Computed values

crystal & space group & case & theory & remark & result & observed \\
\hline
RuSiO6 & P-1 & - & r2SCAN+rVV10 & - & calculated minimum vertical gap between the valence and conduction bands 0.46 eV & - \\
As4Te4 & #14 & (001) surface plane & r2SCAN+rVV10 & - & surface energy σ 0.22 J m-2 & - \\
Ga2TiO4Se & C2 & - & r2SCAN+U+rVV10 & - & total magnetic moment per atom 0.00 Bohr magnetons per atom & - \\
Lu4O5 & #2 & - & r2SCAN & - & density 9.29 g/cm3; formation energy with respect to competing phases 62 meV/atom; atomization energy per atom 7.01 eV per atom & - \\
Cs3MnCl5 & I4/mcm & - & r2SCAN+U+rVV10 & - & density 3.44 g/cm3; formation energy with respect to competing phases 18 meV/atom & density 3.35 g/cm³ (Cs3CoCl5 type, directly measured) \\
MgTe & #225 & - & HSE06 & - & calculated E_g 1.08 eV & MgTe (zincblende, F-43m): band gap 3.4 eV (direct, low temperature) \\
InSnBSe5 & #1 & - & r2SCAN+rVV10 & - & density 5.55 g/cm3; formation energy with respect to competing phases 38 meV/atom; atomization energy per atom 3.64 eV per atom & - \\
ST12 Ge & - & - & HSE06 & - & average volume per atom 20.8 A^3/atom & volume 20.45 Å³/atom (diffraction) \\
CoPdZn2 & #139 & - & r2SCAN & - & formation energy -0.24 eV per atom & - \\
Cu3Al20Sb21 & P3 & - & r2SCAN & - & density 4.38 g/cm3; formation energy with respect to competing phases 56 meV/atom; atomization energy per atom 3.30 eV per atom & - \\
Li2Ti3VN6 & Pm & double counting: following, bands: pbesol, kelvin: 600 & PBEsol+DMFT at 600 K & - & minimum of the magnetic-ion character at the VBM and at the CBM (DMFT, 0 if gapless or if the gap is set by a wide band) 0.00 % & - \\
Pd14InTe & P4/mmm & - & PBEsol+DMFT at 600 K with a fixed double counting, paramagnetic & - & band gap of the paramagnetic state from DMFT 0.0 eV; m*/m_band (DMFT) 1.10; Sommerfeld coefficient γ per formula unit from DMFT 29.6 mJ/(mol K²); largest DMFT instantaneous on-site magnetic moment (z component) 0.74 μB; largest long-time local moment (z component, paramagnetic DMFT) 0.10 μB & - \\
V(AsO4)F & #15 & - & r2SCAN+U+rVV10 & - & formation energy -2.00 eV per atom & - \\
melilite Sr2FeSi2O7 & - & - & r2SCAN+U & - & total magnetic moment per atom 0.00 Bohr magnetons per atom & - \\
Co3MoN4 & #121 & - & r2SCAN & - & max. atomic moment 1.78 μB; μ_0M 0.00 T & - \\
Ni6FeO7 & #38 & - & r2SCAN+U & - & total magnetic moment per atom 0.00 Bohr magnetons per atom & - \\
Al2CO & Pmc21 & - & diffusion Monte Carlo on cohesion (with LDA's fixed nodes) & - & cohesive energy E_coh from diffusion quantum Monte Carlo 5.78 eV per atom & - \\
Sr2Y2CP2 & #8 & - & r2SCAN & - & formation energy -1.07 eV per atom & - \\
Ta2Ni3CuGa2 & #224 & compare: mixture & PBEsol & - & V_0 (PBEsol) 13.05 A^3/atom; E_form at the PBEsol level -0.285 eV per atom & - \\
SrTa2H6 & #9 & (22-1) surface plane & r2SCAN & perhaps lowered by a distortion & surface energy σ 1.12 J m-2 & - \\
Co3Pt & #59 & - & r2SCAN & - & bulk elastic modulus 231 GPa & - \\
Ni4Bi2S & P4/mmm & - & r2SCAN+rVV10 & the magnetic order is undecided & total magnetic moment per atom 0.00 Bohr magnetons per atom & - \\
Ca4HfAs4 & P-1 & - & r2SCAN & - & formation energy -1.32 eV per atom & - \\
Ba3Nb2O8 & C2/c & - & r2SCAN & - & density 5.32 g/cm3; formation energy with respect to competing phases 22 meV/atom; atomization energy per atom 6.35 eV per atom & - \\
Zr2SnO6 & P-3m1 & - & r2SCAN+rVV10 & - & average volume per atom 10.9 A^3/atom & - \\
Cu2MnSnO4 & #10 & - & r2SCAN+U & - & formation energy -1.44 eV per atom & - \\
Mo8O21 & #7 & - & r2SCAN+U & - & G 36 GPa; Young's modulus 82 GPa & - \\
TiNbMn4 & #186 & - & PBEsol & - & total magnetic moment per atom 0.00 Bohr magnetons per atom & - \\
NbV5Au2 & #115 & (112) surface plane & r2SCAN & - & electron work function 4.07 eV & - \\
YMo3(BO3)4 & #155 & - & r2SCAN+U & - & average volume per atom 11.0 A^3/atom & - \\
Li6SeS3 & #148 & - & r2SCAN & - & average volume per atom 18.1 A^3/atom & - \\
BaZrSe3 & #62 & - & r2SCANh & - & calculated E_g 1.48 eV & - \\